PET-OMat-S (machine-learned potential) predicts that ordered In₀.₁₂₅Al₀.₈₇₅ (P4/mmm, tetragonal) has a heat of formation of 0.08 eV/atom. PBE+D3(BJ) gives LiMo₃Te₆ (P3̄m1, trigonal) a density of electronic states g(E) within roughly 0.2 eV on either side of the Fermi level of 0.540 states/eV per atom. DFT-LDA gives SnSi3O8 (C2) (remark: doubtful: it includes the strain energy of another functional's geometry) a heat of formation of -2.65 eV/atom. r2SCAN meta-GGA predicts that an atomically thin sheet of NbWSe₄ (+0.5% equibiaxial in-plane strain) has a calculated E_gap of 0.00 eV. MS2 predicts that Re₂Al (I4/mmm, tetragonal) has a heat of formation of -0.26 eV/atom. PET-OMat-S (machine-learned potential) predicts that ordered Sn₀.₇₅Si₀.₂₅C (P4̄3m, cubic) (under biaxial strain of +1% in the (001) plane) has an E_strain of 2.296 meV atom⁻¹ and an average in-plane stress (tensile positive) of 2.467 GPa. PBE+D3(BJ) gives NbW₃S₈ (Pmm2, orthorhombic) ([100], [001] shear strain component = +1.5%) a mean nearest-neighbour distance of 2.409 Å, a shortest Nb–neighbor distance in the first coordination shell of 2.431 Å and a first-shell Nb bond distance (max.) of 2.451 Å. PBE+D2 gives Nb3AsP2 (Cm) (Cm order with 50% unlike pairs) (remark: doubtful: it includes the strain energy of another functional's geometry) a heat of formation of -0.95 eV/atom. In the lab, unstrained TiO2 (anatase, I41/amd) shows a band gap of 3.2 eV. optB88-vdW gives TiO₂ (P4₂/nmc, tetragonal) (lattice fixed to that of HfO₂) a calculated E_gap of 1.78 eV. GGA-PBE gives Ni₂Ge (P6₃/mmc, hexagonal) a volume of 11.9 A^3/atom. GGA-PBE gives MnLi2Sn (Fm-3m) a ρ of 4.676 g/cm^3, a mean nearest-neighbour distance of 2.786 Å, a length of lattice vector a of 6.434 Å and an average distance from the Mn site to its 8 nearest neighbors of 2.786 Å. GGA-PBE gives Sc₂PbHfO₆ (P4/mmm, tetragonal) a volume of 12.9 A^3/atom. SevenNet-0 (machine-learned potential) gives Cs3CoF6 (Fm-3m) (remark: not the ground state) a volume of 21.1 A^3/atom. MACE-MPA-0 (machine-learned potential) gives LiMg6FeO8 (P4/mmm) a volume of 9.7 A^3/atom. MACE-MPA-0+D3(BJ) (machine-learned potential) predicts that MgCdZn3Te5 (R3m) has a modulus of rigidity (Hill average) of 15.69 GPa, a Young's modulus (Voigt–Reuss–Hill average) of 42.37 GPa, a single-crystal elastic constant C11 of 72.93 GPa, a single-crystal elastic constant C12 of 35.62 GPa, a single-crystal elastic constant C13 of 30.90 GPa and a single-crystal elastic constant C33 of 83.16 GPa. GGA-PBE predicts that GdAuIn (P6̄2m, hexagonal) ([112̄0], [0001] shear strain component = +3%) has a highest spin moment of any atom of 6.788 μB, an E_strain of 3.395 meV atom⁻¹ and a shearing stress of 1.513 GPa. EAM (force field) predicts that Fe3Co3PtNi5 (Pm) (+1.2% uniaxial strain along [001]) has an E_strain of 0.546 meV atom⁻¹ and a longitudinal stress in uniaxial tension (+) or compression (−) of 1.313 GPa. Experiment gives SiC (P63mc) a band gap of 3.27 eV (4H, indirect). HSE06 hybrid DFT predicts that 4H-SiC (starting from the P63mc structure) has a calculated E_gap of 3.13 eV. HSE06 hybrid DFT gives YLaSiGeO7 (P1) (+2.4% biaxial strain in the (010) plane) a calculated E_gap of 6.08 eV. DFT-LDA predicts that TiBiO₃ (Pm3̄m, cubic) (remark: doubtful: it includes the strain energy of another functional's geometry) has a heat of formation of -2.33 eV/atom. HSE06@PBE predicts that ordered Ge₀.₅Sn₂.₅N₄ (Pm, monoclinic) has a calculated E_gap of 1.18 eV. Experiment gives NiMnSb (F-43m) a saturation moment per atom of 1.28 μB (C1b). r2SCAN meta-GGA gives half-Heusler NiMnSb (F4̄3m, cubic) a net spin moment of 1.34 μ_B/atom. PET-MAD-S 1.6 (machine-learned potential) gives TlAlF₄ (I4/mcm, tetragonal) a heat of formation of -3.28 eV/atom. In experiments on CaSnO3 (R-3), the volume is 13.29 Å³/atom (diffraction). rigid-ion Morse (force field) gives CaSnO₃ (R3̄, rhombohedral) a volume of 13.4 A^3/atom. GGA-PBEsol predicts that ordered Hf₀.₂₅Ti₀.₇₅O₂ (C2/m, monoclinic) (-1.5% axial strain in the [010] direction) (remark: doubtful) has a conduction-band effective mass of 0.90 m_0. DFT-LDA gives SnMgS₂ (P4mm, tetragonal) a conduction-band effective mass of 0.35 m_0. In the lab, In0.25Ga0.75N (alloy, wurtzite, P63mc) shows a band gap of 2.71 eV (film, spectroscopic ellipsometry). GGA-PBE predicts that ordered In₀.₂₅Ga₀.₇₅N (Cm, monoclinic) (under biaxial strain of +1% in the (100) plane) has a calculated E_gap of 0.82 eV. GGA-PBEsol predicts that Ga₂AlAs₃ (Cm, monoclinic) (Cm-ordered, unlike-pair fraction 44%) has a heat of formation of -0.35 eV/atom. GGA-PBEsol gives TaW₆Mo (R3̄m, rhombohedral) ([0001], [11̄00] shear strain component = +6.75%) a calculated E_gap of 0.00 eV. GGA-PBE gives SrSnTi₂O₆ (P4/mmm, tetragonal) (at 4 GPa) a calculated E_gap of 1.53 eV. GGA-PBE gives Ga₂AlN₃ (P3m1, trigonal) (under biaxial strain of +3% in the (0001) plane) a volume of 12.0 A^3/atom. In the lab, unstrained BiI (C2/m) shows a volume of 39.78 Å³/atom (diffraction). optB88-vdW predicts that beta-BiI (under biaxial strain of -0.5% in the (100) plane) has a volume of 41.2 A^3/atom.